Task: estimate the HISS result for neutral Vac_{Al} (next to 8 Ag and 4 Al) in Ag₄CuAl₃ (P2/m) (32-atom cell).
Answer: average DOS within approximately ±0.4 eV of the Fermi level 0.224 states/eV per atom

Task: estimate the HSE result for scheelite-type CaMoO4 (I41/a).
Answer: theoretical widest band gap in the vicinity of the Fermi level 5.048 eV and theoretical energy of the lowest unoccupied state relative to the highest occupied state 5.048 eV
Experimentally, it has a band gap of 4.5 eV (tetragonal scheelite, single crystal, optical absorption).

Q: What does GGA-PBEsol give for FrAgSnCl4F2 (C2)?
A: The orientationally averaged effective hole mass (harmonic average) is 3.067 m_e, the G_Hill is 4.05 GPa, the modulus of elasticity (Hill average) is 10.64 GPa, the highest Γ-point phonon frequency of the simulation cell is 518.1 cm^-1, the Hill-averaged Poisson ratio is 0.314 and the vL (polycrystal) is 1.943 km s⁻¹.

Q: What does PET-OMat-S (machine-learned potential) give for Hf₅Sn₃B₄N₄ (Cm)?
A: The ΘD (elastic) is 342.5 K.